* W3MoO12 in P4/mmm, -1% uniaxial strain along [100]: PET-MAD-S 1.6 (machine-learned potential) volume 13.5 Å³/atom
* S in P3221: rev-vdW-DF2 volume 23.3 Å³/atom; vs measured: S (Fddd): volume = 25.52 Å³/atom (diffraction)